First-principles data

We ran PBEsol on the (1 1 0) surface of gray tin (elemental tin) (hydrogen-terminated film, 9.3 Å thick) and found that its calculated VBM–CBM gap is 0.53 eV. In experiments on bulk Sn (α, Fd-3m), the band gap is 0.0 eV (0 K). We ran HSE06@PBE on the (0 1 0) surface of MgZn₂O₃ (Imm2, no. 44) (d_slab = 4.8 Å) and found that its calculated VBM–CBM gap is 3.61 eV. Experimentally, MgZn2O3 (alloy, P63mc) has a band gap of 3.99 eV (film, optical transmission). We ran PBE on the (0001) surface of InCu₃O₂ (R3̄m, no. 166) (d_slab = 9.8 Å) and found that its calculated VBM–CBM gap is 0.24 eV. When K₂MnTe₂ (Ibam, no. 72) is calculated with mBJ, the calculated VBM–CBM gap is 1.60 eV. We ran HSE06@PBE on silver diphosphide (P2₁/c, no. 14) and found that its calculated VBM–CBM gap is 1.26 eV. We ran PBEsol+D3(BJ) on the (112̄0) surface of ordered AlAs₀.₅Sb₀.₅ (R3m, no. 160) (d_slab = 8.5 Å) and found that its calculated VBM–CBM gap is 0.89 eV. We ran PBE+D3(BJ) on AlCu (Pmmn) and found that its calculated VBM–CBM gap is 0.00 eV. Measurements on AlCu (C2/m) find a band gap of 0 eV (metallic, no gap). We ran HSE06 on the (0 1 0) surface of SnSi₂Ge₃ (Cm, no. 8) (hydrogen-terminated film, 6.1 Å thick) and found that its calculated VBM–CBM gap is 2.13 eV.